Computed values

According to DFT-LDA, anatase TiO2 ((001) film at +0.5% biaxial strain, space group I41/amd, the ideal anatase cell's axes a ≤ b) (remark: not checked against measurements) has a unit-cell edge length a of 3.761 angstrom, a b-axis length of 3.761 angstrom, a c-axis length of 9.388 angstrom and a volume per f.u. of 33.20 Å³.
At the DFT-LDA level, h-BN-like AlN with 8.33% Lu substitution on the cation sublattice, layers constrained to be planar (clamped to the wurtzite phase's (0001) plane at -3% biaxial strain, one quasi-random Al44Lu4N48 cell) (remark: not checked against measurements) shows a unit-cell edge length a of 3.045 angstrom and a unit-cell parameter c of 4.602 angstrom.
At the DFT-LDA level, a coherent rutile TiO2/ZrO2 multilayer with periodic (100) stacking (1 and 3 cation planes in turn, stress-free, space group P2, the ideal rutile cell's axes) (remark: not checked against measurements) shows a unit-cell edge length a of 4.745 angstrom, a b-axis length of 4.741 angstrom, a c-axis length of 3.187 angstrom, a volume per f.u. of 35.84 Å³ and a maximum lattice angle deviation from 90° of 0.9 deg.
Experiment gives Ta (Im-3m) a = 3.304 Å (X-ray powder diffraction). At the r2SCAN meta-GGA level, tantalum (Im-3m) shows a lattice parameter along the a axis of 3.308 angstrom.
At the DFT-LDA level, O-deficient orthorhombic Pca2_1 Hf0.5Zr0.5O2 with uncompensated vacancies on 3.12% of the O sites ((111) film at -2% biaxial strain, one quasi-random Hf16Zr16O62 cell) (remark: not checked against measurements) shows a unit-cell edge length a of 5.150 angstrom, a b-axis lattice constant of 4.966 angstrom and a unit-cell parameter c of 4.954 angstrom.
As measured, BaMo3Se3 (P63/m) has a = 9.07, c = 4.31 Å. According to r2SCAN meta-GGA, BaMo3Se3 (P63/m) has a lattice parameter along the a axis of 9.036 angstrom and a c-axis length of 4.498 angstrom.
At the DFT-LDA level, Sr and Ge co-doped wurtzite AlN (4.17% and 4.17% of cation sites, respectively) (stress-free, one quasi-random Al44Sr2Ge2N48 cell) (remark: not checked against measurements) shows a unit-cell edge length a of 3.122 angstrom and a unit-cell parameter c of 4.998 angstrom.
According to HSE06 hybrid DFT, wurtzite Al0.67Sc0.33N with 12.5% B on the cation sublattice (stress-free, one quasi-random Al26Sc16B6N48 cell) (remark: not checked against measurements) has a unit-cell edge length a of 3.239 angstrom and a unit-cell parameter c of 4.896 angstrom.
At the r2SCAN meta-GGA level, a random bcc Mo0.5Ta0.5 alloy shows a unit-cell edge length a of 3.220 angstrom, an average Mo-Mo bond length of 2.763 angstrom, a mean Mo-Ta bond length of 2.783 angstrom and an average Ta-Ta bond length of 2.828 angstrom.
According to r2SCAN meta-GGA, O-deficient orthorhombic Pca2_1 ZrO2 with uncompensated vacancies on 3.12% of the O sites ((001) film at 0% biaxial strain, Zr32O62 cell) (remark: not checked against measurements) has a unit-cell edge length a of 5.282 angstrom, a b-axis lattice constant of 5.074 angstrom and a unit-cell parameter c of 5.079 angstrom.
According to r2SCAN meta-GGA, Sn4As3 (R-3m) (remark: without dispersion, so weakly bound layers or chains may lie too far apart) has a unit-cell parameter a referred to hexagonal axes of 4.111 angstrom and a c-axis length of the hexagonal unit cell of 36.438 angstrom.
According to r2SCAN meta-GGA, polar Pca2₁ ZrO2 containing Ni on 3.12% of cation sites together with compensating O-site vacancies on 1.56% of O sites (stress-free, one quasi-random Zr31NiO63 cell) (remark: not checked against measurements) has a unit-cell edge length a of 5.283 angstrom, a b-axis lattice constant of 5.069 angstrom and a unit-cell parameter c of 5.107 angstrom.
At the r2SCAN meta-GGA level, h-BN-like GaN with 33.3% Sc substitution on the cation sublattice, layers constrained to be planar (stress-free, one quasi-random Ga32Sc16N48 cell) shows a unit-cell edge length a of 3.454 angstrom and a unit-cell parameter c of 4.564 angstrom.
According to HSE06 hybrid DFT, wurtzite Al0.75Sc0.25N:Hf with 6.25% cation-site substitution and 2.08% of cation sites vacant for charge compensation (stress-free, one quasi-random Al32Sc12Hf3N48 cell) (remark: not checked against measurements) has a unit-cell edge length a of 3.276 angstrom and a unit-cell parameter c of 4.923 angstrom.
According to r2SCAN meta-GGA, wurtzite GaN with 25% Fe on the cation sublattice (stress-free, one quasi-random Ga36Fe12N48 cell) (remark: not checked against measurements; an electronic state is unsure) has a unit-cell edge length a of 3.201 angstrom and a unit-cell parameter c of 5.194 angstrom.
According to r2SCAN meta-GGA, wurtzite AlN with 8.33% Gd on the cation sublattice (stress-free, one quasi-random Al44Gd4N48 cell) (remark: not checked against measurements) has a unit-cell edge length a of 3.173 angstrom and a unit-cell parameter c of 5.043 angstrom.